Calculated properties

DFT (PBEsol) gives FePd3 (space group Pmmn) (spins parallel) a lattice constant a of 4.374 Å, a lattice constant b of 5.439 Å, a lattice constant c of 4.699 Å, a density of 11.14 g/cm³ and a mean distance to the nearest neighbour of 2.685 Å.

DFT (PBEsol) gives GeBi2Se4 (space group R-3m) (-1.6% biaxial strain in the (0001) plane) a lattice constant a of 3.797 Å, a lattice constant c of 40.94 Å, a density of 7.858 g/cm³, a mean distance to the nearest neighbour of 2.767 Å, a shortest distance from Se to its first shell of neighbours of 2.652 Å and a longest distance from Se to its first shell of neighbours of 3.017 Å.

hybrid DFT (HSE06) gives Ga5NPAs3 (space group Imm2) a lattice constant a of 3.828 Å, a lattice constant b of 3.828 Å, a lattice constant c of 26.73 Å, a density of 5.243 g/cm³ and a mean distance to the nearest neighbour of 2.307 Å.

DFT (r2SCAN) gives NiCu10Al3 (space group P3m1) (at 12 GPa) a lattice constant a of 2.561 Å, a lattice constant c of 27.87 Å, a density of 8.130 g/cm³, a mean distance to the nearest neighbour of 2.473 Å, a shortest distance from Cu to its first shell of neighbours of 2.440 Å and a longest distance from Cu to its first shell of neighbours of 2.561 Å.

DFT (r2SCAN) predicts that Sc2ZrNiCu2Al3 (space group Amm2) (+2.25% biaxial strain in the (100) plane) has a lattice constant a of 3.433 Å, a lattice constant b of 12.25 Å, a lattice constant c of 7.014 Å, a density of 5.041 g/cm³, a mean distance to the nearest neighbour of 2.599 Å and a shortest distance from Sc to its first shell of neighbours of 2.738 Å.

r2SCAN+D3(BJ) gives VZrPt2S8 (space group P3m1) (at 0.5 GPa) a lattice constant a of 3.525 Å, a lattice constant c of 21.21 Å, a density of 5.740 g/cm³, a mean distance to the nearest neighbour of 2.426 Å, a shortest distance from V to its first shell of neighbours of 2.411 Å and a longest distance from V to its first shell of neighbours of 2.422 Å.

r2SCAN+D3(BJ) gives C28H22O2S4 (space group P21/c) a lattice constant a of 10.65 Å, a lattice constant c of 20.62 Å, a density of 1.458 g/cm³, a mean distance to the nearest neighbour of 1.192 Å, a β of the conventional cell of 98.67 ° and a shortest distance from H to its first shell of neighbours of 1.078 Å. Experimentally, it has a = 10.771, b = 5.514, c = 20.877 Å (single crystal, 293 K, single-crystal X-ray diffraction, on the paper's own axes).

HSE06+D3 gives C6H4BrNO (space group P21) a lattice constant a of 7.327 Å, a lattice constant b of 4.064 Å, a lattice constant c of 11.48 Å, a density of 1.872 g/cm³, a mean distance to the nearest neighbour of 1.212 Å and a β of the conventional cell of 105.2 °. In the lab, C6H4BrNO (P21) shows a = 6.436, b = 3.837, c = 12.878 Å (single crystal, 100 K, single-crystal diffraction, on the paper's own axes).

DFT (r2SCAN) predicts that Ir4Pt6Ni2CuAu3 (space group P1) has a lattice constant a of 4.734 Å, a lattice constant b of 5.490 Å, a lattice constant c of 9.953 Å, a density of 19.19 g/cm³, a mean distance to the nearest neighbour of 2.640 Å and a shortest distance from Pt to its first shell of neighbours of 2.626 Å.

DFT (r2SCAN) gives Ti4VGe3 (space group I4/mcm) (+2.4% uniaxial strain along [110]) a lattice constant a of 10.01 Å, a lattice constant c of 4.983 Å, a density of 6.124 g/cm³, a mean distance to the nearest neighbour of 2.584 Å, a shortest distance from Ge to its first shell of neighbours of 2.492 Å and a longest distance from Ge to its first shell of neighbours of 2.885 Å.

DFT (r2SCAN) predicts that CrCo2PdN (space group P4/mmm) (+0.8% uniaxial strain along [001]) has a lattice constant a of 3.787 Å, a density of 8.477 g/cm³, a mean distance to the nearest neighbour of 2.068 Å and a mean transverse strain of -0.225 %.

DFT (PBEsol) predicts that CoNi5 (space group P4/mmm) (+0.5% biaxial strain in the (001) plane) has a lattice constant a of 2.454 Å, a lattice constant c of 10.39 Å, a density of 9.354 g/cm³, a mean distance to the nearest neighbour of 2.444 Å, a shortest distance from Co to its first shell of neighbours of 2.444 Å and a longest distance from Co to its first shell of neighbours of 2.454 Å.

DFT (r2SCAN) gives CaLa2Zn6 (space group P6/mmm) (+1.5% uniaxial strain along [0001]) a lattice constant a of 7.811 Å, a lattice constant c of 3.856 Å, a density of 5.788 g/cm³, a mean distance to the nearest neighbour of 2.790 Å, a shortest distance from Ca to its first shell of neighbours of 3.209 Å and a longest distance from Ca to its first shell of neighbours of 3.209 Å.

DFT (PBEsol) predicts that MoIrCo3Ni3 (space group P-4m2) has a lattice constant a of 3.561 Å, a lattice constant c of 7.137 Å, a density of 11.76 g/cm³ and a mean distance to the nearest neighbour of 2.507 Å.

DFT (r2SCAN) gives Sr2RhZn (space group P21/m) a lattice constant a of 6.280 Å, a lattice constant b of 4.315 Å, a lattice constant c of 8.889 Å, a density of 5.037 g/cm³, a mean distance to the nearest neighbour of 2.842 Å and a β of the conventional cell of 109.9 °.

DFT (r2SCAN) predicts that Sc2Ni2Zn (space group Immm) has a lattice constant a of 4.079 Å, a lattice constant b of 5.150 Å, a lattice constant c of 7.472 Å, a density of 5.769 g/cm³, a mean distance to the nearest neighbour of 2.480 Å and a shortest distance from Zn to its first shell of neighbours of 2.475 Å.